Calculated properties

BLYP run on Rh2AgGe (Fm-3m) finished: V/N = 15.9 Å^3/atom
r2SCAN+D3(BJ) run on Ga4Al4TeSe7 (P3m1), under biaxial strain of +1.5% in the (0001) plane finished: V/N = 25.9 Å^3/atom
HSE run on Ni5LiP (P4/mmm) (remark: doubtful: the cells may be in different spin or electronic states, so their differences needn't come from the stated change) finished: V/N = 11.2 Å^3/atom
r2SCAN+D3(BJ) run on C7H8N4Te (P2_1), under biaxial strain of -2% in the (010) plane finished: V/N = 10.8 Å^3/atom
mBEEF run on Ca2ZnSn (Fm-3m) finished: V/N = 27.4 Å^3/atom
r²SCAN run on CoNiGe2Si2 (R3m), under biaxial strain of +2% in the (0001) plane finished: V/N = 14.1 Å^3/atom
SOGGA run on ordered Sn0.4375Ge0.4375Si0.125 (P3m1), under biaxial strain of -1% in the (10-10) plane finished: V/N = 26.7 Å^3/atom
GGA-PBEsol run on Mn6FeGaO2 (Fm-3m) (remark: doubtful: the run may have ended in a false, metastable or unconverged electronic or spin state) finished: V/N = 11.3 Å^3/atom
r2SCAN+D3(BJ) run on Pd3TaTeSe7 (Pm), +1.2% uniaxial strain along [001] finished: V/N = 21.9 Å^3/atom
GGA-PBEsol run on TmMn2Ge2 (I4/mmm) finished: V/N = 16.1 Å^3/atom
GGA-PBEsol run on V2InO6 (C2/m), under biaxial strain of +1.5% in the (001) plane finished: V/N = 11.5 Å^3/atom
WC run on monoclinic BaBiO3 (C2/m), -3% uniaxial strain along [001] finished: V/N = 16.7 Å^3/atom [experiment: unstrained BaBiO3 (C2/m): volume = 16.51 Å³/atom (diffraction)]
r²SCAN run on Ag4Pb (C2/m) (remark: doubtful: the cells may differ in a second way, such as a distortion that only some of them made, so their differences needn't come from the stated change) finished: V/N = 19.6 Å^3/atom
rVV10 run on C6H8N10O10 (P-1), at 3 gigapascals finished: V/N = 8.9 Å^3/atom [experiment: C6H8N10O10 (P-1) at ambient pressure: volume = 10.11 Å³/atom (173 K, diffraction)]
GGA-PBEsol run on CsKMoOF5 (Imm2), under biaxial strain of +1% in the (010) plane finished: V/N = 19.6 Å^3/atom
PET-OMat-S (machine-learned potential) run on La2Ru2GaSi (P4mm) finished: V/N = 22.4 Å^3/atom
BLYP run on Mg3HfAu4 (P4/mmm) finished: V/N = 19.2 Å^3/atom
PET-OMat-S (machine-learned potential) run on Au5Ni4 (C2/m) finished: V/N = 14.8 Å^3/atom
r²SCAN run on MnPd (P4/mmm), +2% biaxial strain in the (001) plane (remark: not the ground state; doubtful: it relaxed to a cell whose proportions differ from the given one's by over 8%) finished: V/N = 15.1 Å^3/atom [experiment: unstrained MnPd (P4/mmm): volume = 14.84 Å³/atom (diffraction)]
GAM run on SrPd3B (Imma) finished: V/N = 19.1 Å^3/atom
PET-OMat-S (machine-learned potential) run on beta-quartz GeO2 finished: V/N = 16.8 Å^3/atom [experiment: GeO2 (P42/mnm): volume = 9.26 Å³/atom (diffraction)]
PET-OMat-S (machine-learned potential) run on MgHg4SeTe4 (Imm2) finished: V/N = 34.9 Å^3/atom
rev-vdW-DF2 run on IrRhPt4Al8 (P2/m) finished: V/N = 15.3 Å^3/atom
GGA-PBEsol run on ordered PbS0.5Se0.5 (P4/mmm) finished: V/N = 27.0 Å^3/atom